r²SCAN predicts that the La-In compound La₃In₂ (space group Immm, no. 71) has a cell volume per atom of 32.2 Å³ per atom.
HSE06 gives In₃Al₄P₄As₃ (space group R3m, no. 160) (pressurized to 1 GPa) a cell volume per atom of 23.4 Å³ per atom.
PET-OMat-S (machine-learned potential) predicts that ordered Hf₀.₅Ti₂.₅Fe₂Ni (space group I4/mmm, no. 139) has a cell volume per atom of 13.6 Å³ per atom.
AM05 gives the Rh-Pt-Al compound RhPt₂Al₂ (space group C2/m, no. 12) a cell volume per atom of 14.9 Å³ per atom.
r²SCAN predicts that ordered Na₀.₅Li₀.₅MgBN₂ (space group C222, no. 21) has a cell volume per atom of 13.6 Å³ per atom.
AFQMC gives cubic BAs (pressurized to 3 GPa) a cell volume per atom of 13.4 Å³ per atom. Measurements on BAs (F-43m) at ambient pressure find a volume of 13.63 Å³/atom (diffraction).
PET-OMat-S (machine-learned potential) gives ScInAlN₃ (scandium indium aluminum nitride) (space group P3m1, no. 156) a cell volume per atom of 11.0 Å³ per atom.
GGA-PBEsol gives ordered Mg₀.₂Hg₀.₈S₀.₂Te₀.₈ (space group I-4m2, no. 119) (pressurized to 4.5 GPa) a cell volume per atom of 29.7 Å³ per atom.